DFT results

Q: What does HSE06@PBE give for wurtzite germanium carbide (space group P6_3mc)?
A: The calculated band gap Eg is 3.23 eV.

Task: estimate the PBEsol result for the (0001) surface of β-Si3N4 (space group P63/m) (4.4 Å film).
Answer: mean distance to the closest neighbouring atom 1.671 Å, slab thickness between the outermost nuclei 3.617 Å and minimum atomic pair distance r_min 1.615 Å

Q: What does RPBE give for V_O⁰ (5-fold site) in KLiMnO2 (space group C2/m) (30-atom simulation cell, with respect to the elemental phases) (remark: doubtful: it includes the strain energy of another functional's geometry)?
A: The defect formation enthalpy ΔHf is 5.13 eV.

Task: estimate the r2SCAN result for the (0001) surface of hexagonal LaCl3 (space group P63/m) (6.6 Å film).
Answer: surface energy γ 0.45 J/m^2

Task: estimate the PET-OMat-S (machine-learned potential) result for Sn3GeSi8 (space group P1).
Answer: E_form 0.09 eV atom⁻¹

Q: What does PW91 give for TiGeSi (space group C2/c)?
A: The near-Fermi-level density of states (DOS, window half-width ≈ 0.2 eV) is 0.367 states/eV per atom.

Q: What does PBE+D3(BJ) give for N_S (next to 3 Pt) in SnPtS2Se2 (space group P3m1) (1 out of 8)?
A: The unit cell dimension a is 3.686 Å, the lattice parameter c is 10.63 Å, the ⟨dNN⟩ (dopant site, 3-fold coordination) is 2.172 Å and the atomic volume change ΔΩ/Ω0 is -1.790 %.

Q: What does PBE+D3 give for a 2D sheet of As2Te3 (arsenic tritelluride) (space group C2/m) (3L)?
A: The ionization potential is 4.71 eV.

Task: estimate the LDA result for As_S (site 1 of 2) in InPS4 (space group C2) (doped with 5% arsenic and biaxially strained by +0.75% in the (100) plane).
Answer: net μ_spin per cell 1 μ_B and maximum atom-resolved spin moment 0.750 μ_B

Q: What does r²SCAN+rVV10 give for Ta_Ti (site 1 of 2) in HfZrTi2O8 (space group Imm2) (1 out of 6) (remark: doubtful: it includes the strain energy of another functional's geometry)?
A: The ΔE_sub is 0.94 eV.

Q: What does PBE give for nisbite (nickel diantimonide)?
A: The unit cell dimension a is 5.228 Å, the cell length b is 6.375 Å and the lattice parameter c is 3.887 Å.
As measured, it has a = 5.184, b = 6.318, c = 3.481 Å (diffraction, on the paper's own axes).

Task: estimate the r²SCAN+D3(BJ)-ATM result for a (110) slab of rutile germania (space group P4_2/mnm) (d_slab = 15.7 Å).
Answer: ionization potential 8.15 eV

Q: What does HSE06@PBE give for the (100) surface of LiGaS2 (space group Pna21) (9.8 Å film)?
A: The ionization potential is 6.82 eV.

Q: What does rVV10 give for BiI3-type iron(III) chloride (remark: not the ground state)?
A: The unit cell dimension a is 6.112 Å, the lattice parameter c is 17.21 Å, the density is 2.902 g/cm3, the mean distance to the closest neighbouring atom is 2.410 Å and the average interlayer distance d is 5.737 Å.
In experiments on FeCl3 (R-3), a = 6.065, c = 17.42 Å (molysite) and the density is 2.9 g/cm³ (molysite, measured specific gravity).

Task: estimate the PBE result for InGa5Al2P8 (space group I-4).
Answer: CBM effective mass 0.19 m_0

Task: estimate the LDA result for Na2Bi2Se3S (space group Imm2).
Answer: density 6.245 g/cm3, mean distance to the closest neighbouring atom 2.841 Å, unit cell dimension a 5.727 Å, cell length b 5.779 Å, lattice parameter c 11.78 Å and avg. distance from S to its 6 NNs 2.873 Å

Q: What does MACE-MPA-0 (machine-learned potential) give for a 2D sheet of ZrTaSnSe2S4?
A: The mixing enthalpy ΔH_mix with respect to ZrTaSnS6 and ZrTaSnSe6 in the same 2D structure is -7.156 meV/atom.

Task: estimate the PBEsol result for Ga_Si in Ni2SiO4 (nickel(II) orthosilicate) (space group Fd-3m) (1 out of 4).
Answer: ΔE_sub 2.84 eV

Task: estimate the MACE-MPA-0 (machine-learned potential) result for W2TiVO8 (space group Cmmm) (remark: doubtful: it relaxed to a cell whose proportions differ from the given one's by over 8%).
Answer: VRH shear modulus G 68.67 GPa, VRH Young's modulus 182.4 GPa, Poisson's ratio (Hill) 0.329, speed of sound (longitudinal, polycrystalline) 6.140 km/s, transverse acoustic velocity vT in polycrystalline form 3.103 km/s and Debye temperature derived from elastic moduli 458.4 K

Q: What does PW91 give for a (001) slab of alpha-lead(II) fluoride (space group Pnma) (d_slab = 11.5 Å) (remark: doubtful: it includes the strain energy of another functional's geometry)?
A: The surface energy γ is 0.16 J/m^2.

Task: estimate the PBE result for P_i⁰ in GaAlNP (space group P3m1) (+0.8% biaxial (0001) strain, 32-atom supercell, elemental reference states).
Answer: defect formation enthalpy ΔHf 2.52 eV

Task: estimate the r²SCAN+rVV10 result for As_S in Pt2SSe2Te (space group P3m1) (1 out of 4).
Answer: near-Fermi-level density of states (DOS, window half-width ≈ 0.4 eV) 0.237 states/eV per atom

Q: What does LDA give for a (11-20) slab of Ga5N2P2As (space group R3m) (d_slab = 3.6 Å)?
A: The calculated minimum vertical band gap is 2.192 eV.

Task: estimate the LDA result for a 2D sheet of NaTiWO4 (space group P3m1) (1 layer thick) (remark: doubtful: it includes the strain energy of another functional's geometry).
Answer: E_form -2.46 eV atom⁻¹